Simulation summary

Calculations on MoWSe₂Te₂ (P3m1) with rev-vdW-DF2 yield an average volume per atom of 22.9 A^3/atom. Calculations on Hg3Zn (Pm-3m) with PET-OMat-S (machine-learned potential) yield an average volume per atom of 26.7 A^3/atom. Calculations on SnSc₂O₅ (Pnma) with SevenNet-l3i5 (machine-learned potential) yield an average volume per atom of 15.5 A^3/atom. Calculations on NbHf₆C₄N₃ (R3m) with PET-OMat-S (machine-learned potential) yield an average volume per atom of 12.1 A^3/atom. With rev-vdW-DF2, we obtain for molybdenum sulfoselenide (P3̄m1) (-0.5% uniaxial strain along [11-20]) an average volume per atom of 19.1 A^3/atom. In the lab, ZnTe (F-43m) shows a volume of 28.22 Å³/atom (diffraction). With PBE+D3, we obtain for zinc telluride (P6₄22) an average volume per atom of 25.5 A^3/atom. In experiments on unstrained Si3N4 (P63/m), the volume is 10.39 Å³/atom (200 K, diffraction). Calculations on β-trisilicon tetranitride (-0.5% uniaxial strain along [0001]) with PBE yield an average volume per atom of 10.6 A^3/atom. Experiment gives unstrained LiNbO3 (R3c) a volume of 10.63 Å³/atom (293 K, diffraction). With PBE, we obtain for ferroelectric lithium metaniobate (R3c) (-2.4% biaxial strain in the (11-20) plane) an average volume per atom of 10.5 A^3/atom. Measurements on unstrained BeLiP (P4/nmm) find a volume of 13.15 Å³/atom (diffraction). With LDA, we obtain for BeLiP (P4/nmm) (+1.5% biaxial strain in the (001) plane) an average volume per atom of 12.7 A^3/atom. Calculations on LaY (P-6m2) with PET-MAD-S 1.6 (machine-learned potential) yield an average volume per atom of 35.4 A^3/atom. With PBE, we obtain for ψ-In₂Au₃ (-1% biaxial strain in the (0001) plane) an average volume per atom of 21.7 A^3/atom. With PBE, we obtain for InScY₂N₄ (I4̄m2) (+1.5% biaxial strain in the (001) plane) an average volume per atom of 13.9 A^3/atom. With EAM (force field), we obtain for Al₅CuW₂ (P4/mmm) (-1.6% biaxial strain in the (110) plane) an average volume per atom of 15.9 A^3/atom. Calculations on ordered ZrS₁.₅Se₀.₅ (P3m1) with rVV10 yield an average volume per atom of 23.8 A^3/atom. With PBEsol, we obtain for NiCoTe₂ (P3̄m1) an average volume per atom of 17.7 A^3/atom. With MACE-MPA-0 (machine-learned potential), we obtain for Ga₃AlAg₄O₈ (P3̄m1) an average volume per atom of 12.3 A^3/atom. Calculations on Zn₅SnS₆ (P3m1) with PBEsol yield an average volume per atom of 20.9 A^3/atom. Calculations on Ag₃Pd₃Ge₂ (R3̄m) (at 4 GPa) with MACE-MPA-0 (machine-learned potential) yield an average volume per atom of 16.1 A^3/atom. With r²SCAN, we obtain for ZrTaNb2N4 (P-6m2) (+3% uniaxial strain along [0001]) an average volume per atom of 11.2 A^3/atom. With PBE, we obtain for Ir₃TiO₈ (C2/m) an average volume per atom of 10.9 A^3/atom. With PET-OMat-S (machine-learned potential), we obtain for ZnPbSeTe (R3m) an average volume per atom of 29.2 A^3/atom. With PBEsol, we obtain for Sc₂Lu₂Si₃ (P6̄m2) an average volume per atom of 24.5 A^3/atom. Calculations on AgKBr₂ (P3̄m1) with r²SCAN yield an average volume per atom of 29.3 A^3/atom. Experiment gives BaZrO3 (Pm-3m) a volume of 14.73 Å³/atom (diffraction). With PBE, we obtain for cubic perovskite barium zirconium oxide (started as P4mm) an average volume per atom of 15.3 A^3/atom. With Tersoff (force field), we obtain for ordered Ge₀.₇₅Si₀.₂₅ (P3m1) (+1.2% biaxial strain in the (0001) plane) an average volume per atom of 22.4 A^3/atom. With PBE, we obtain for TaSi3C4 (P3m1) an average volume per atom of 11.4 A^3/atom. With r²SCAN, we obtain for Al₂In₂AsSb₃ (R3m) an average volume per atom of 30.5 A^3/atom. Calculations on Ga3AlAs3Sb (P3m1) with GFN1-xTB (tight binding) yield an average volume per atom of 24.5 A^3/atom. With PBE, we obtain for ordered Al₀.₅Ga₀.₅N (P3m1) an average volume per atom of 11.3 A^3/atom. Experimentally, RuAl (Pm-3m) has a volume of 13.39 Å³/atom (diffraction). Calculations on B2 RuAl with PBE yield an average volume per atom of 13.6 A^3/atom. With PBE, we obtain for MoLi₄O₄ (I4/m) an average volume per atom of 10.7 A^3/atom. With PBE, we obtain for WV₃O₈ (P1) an average volume per atom of 9.9 A^3/atom.